* CsRb$_3$Ba$_4$I$_{12}$ (cesium rubidium barium iodide) (Pm, No. 6): DFT (PBEsol) calculated E$_g$ 3.56 eV
* Y-Al-In compound YAlIn$_2$ (P4/mmm, No. 123): r2SCAN meta-GGA calculated E$_g$ 0.00 eV
* InGaSe2, sheet: DFT (PBE) calculated E$_g$ 1.80 eV
* Be$_2$Cd$_2$Se$_3$Te (Pmm2, No. 25): PBE0@PBE calculated E$_g$ 2.32 eV
* Ti$_3$Ge$_2$Si$_4$ (C222, No. 21): DFT (PBEsol) calculated E$_g$ 0.00 eV
* Mn-Pt compound Mn$_3$Pt (P6$_3$/mmc, No. 194), (0001) surface plane, 7.9-Å-thick slab: DFT-LDA (remark: doubtful) calculated E$_g$ 0.00 eV; vs experiment: bulk Mn3Pt (cubic L1_2, Pm-3m): band gap 0 eV (metallic, no gap)
* ordered Sc$_{0.5}$Al$_{0.5}$N (P4/mmm, No. 123): vdW-DF2 calculated E$_g$ 0.93 eV
* PdNi5, (100) film, about 8 Å thick ({110} on the underlying cubic axes), with Co for the outermost Ni: DFT (PBEsol) calculated E$_g$ 0.00 eV
* Ti4CS (I-4m2), (100) surface, 8.9 Å film: RPBE calculated E$_g$ 0.00 eV
* ScAl$_3$O$_6$ (scandium aluminum oxide) (R3, No. 146): HSE06 hybrid DFT calculated E$_g$ 7.18 eV
* wurtzite AlP: r2SCAN meta-GGA calculated E$_g$ 2.30 eV; vs experiment: AlP (phase not stated): band gap 2.45 eV (approximate)
* In3Al2BN6 (P31m): HSE06@PBE calculated E$_g$ 1.84 eV